We ran DFT-r2SCAN on Li₁₂Cu₁₀Te₁₁ (P1, #1) and found that its ε∞ (r2SCAN) is 8.99.
When BeAl₂SiAs₄ (I4̄2m, #121) is calculated with DFT-r2SCAN, the ε∞ (r2SCAN) is 8.93.
We ran DFT-r2SCAN on Mg₁₉Cd₅Te₂₃ (Amm2, #38) and found that its ε∞ (r2SCAN) is 5.78.
We ran DFT-r2SCAN on Cu₂HfI₆ (Pc, #7) and found that its ε∞ (r2SCAN) is 5.11.
When Sr₂Ag₂SeSF₂ (P4mm, #99) is calculated with DFT-r2SCAN, the ε∞ (r2SCAN) is 4.92.
When HgIn2S4 (Fd-3m) is calculated with DFT-r2SCAN, the ε∞ (r2SCAN) is 7.61.
When Nb5V7O30 (P2) is calculated with DFT-r2SCAN, the ε∞ (r2SCAN) is 5.26.
When La2MgTiO6 (P21/c) is calculated with DFT-r2SCAN, the ε∞ (r2SCAN) is 4.81.
When Si₃₃C₃₁ (P4̄3m, #215) is calculated with DFT-r2SCAN, the ε∞ (r2SCAN) is 6.86.
We ran DFT-r2SCAN on Cu₄HfTe₄ (I4̄2m, #121) and found that its ε∞ (r2SCAN) is 9.80.
We ran DFT-r2SCAN on Hf2GeAsS4 (P-3m1) and found that its ε∞ (r2SCAN) is 6.84.
When Ag4(SO4)Te (P213) is calculated with DFT-r2SCAN, the ε∞ (r2SCAN) is 6.35.
We ran DFT-r2SCAN on PdAl₂Se₃ (Cc, #9) and found that its ε∞ (r2SCAN) is 8.71.
When ordered Ge₀.₁₂₅Si₀.₈₇₅C (P3m1, #156) is calculated with DFT-r2SCAN, the ε∞ (r2SCAN) is 6.73.
We ran DFT-r2SCAN on Cd₃Te₂S (P3m1, #156) and found that its ε∞ (r2SCAN) is 7.15.
We ran DFT-r2SCAN on Sr₃Al₂O₅Te (P4/mmm, #123) and found that its ε∞ (r2SCAN) is 4.45.
We ran DFT-r2SCAN on Ag₃SO₄ (Fm3̄m, #225) and found that its ε∞ (r2SCAN) is 4.10.
When Ca₂Al₆O₁₁ (P4₂/mnm, #136) is calculated with DFT-r2SCAN, the ε∞ (r2SCAN) is 3.24.
We ran DFT-r2SCAN on Zn3BeS4 (R3m) and found that its ε∞ (r2SCAN) is 5.30.
When Be2SiO4 (I-42d) is calculated with DFT-r2SCAN, the ε∞ (r2SCAN) is 2.93.
We ran DFT-r2SCAN on RbAg₂AsS₄ (I4̄2m, #121) and found that its ε∞ (r2SCAN) is 5.74.
When rock salt SrO (Fm3̄m, #225) is calculated with DFT-r2SCAN, the ε∞ (r2SCAN) is 3.52. When it is measured, the electronic permittivity is 3.45 (rock-salt).
When Si₇C₇H₉ (Cm, #8) is calculated with DFT-r2SCAN, the ε∞ (r2SCAN) is 3.74.
We ran DFT-r2SCAN on ordered In₀.₈Ga₀.₂As (I4̄, #82) and found that its ε∞ (r2SCAN) is 13.56.
When Na3HI2 (C2/c) is calculated with DFT-r2SCAN, the ε∞ (r2SCAN) is 3.11.
We ran DFT-r2SCAN on MgS (F4̄3m, #216) and found that its ε∞ (r2SCAN) is 3.76. In the lab, MgS (rock-salt, Fm-3m) shows an electronic permittivity of 5.11.
When Mg₃As₂ (I4̄2d, #122) is calculated with DFT-r2SCAN, the ε∞ (r2SCAN) is 7.05.
We ran DFT-r2SCAN on Ba₈Bi₃SbSe₂ (C2, #5) and found that its ε∞ (r2SCAN) is 8.42.
When CeTh₇O₁₆ (Fmmm, #69) is calculated with DFT-r2SCAN, the ε∞ (r2SCAN) is 4.83.
When Hf₁₂O₂₃ (P1, #1) is calculated with DFT-r2SCAN, the ε∞ (r2SCAN) is 4.18.
We ran DFT-r2SCAN on SnS (R3, #146) and found that its ε∞ (r2SCAN) is 9.88. Experiment gives SnS (Pnma) an electronic permittivity of 14 (single crystal, along c, 300 K, oscillator fit to polarised far-infrared reflectivity).
When HgCdSi₂As₄ (P222₁, #17) is calculated with DFT-r2SCAN, the ε∞ (r2SCAN) is 13.50.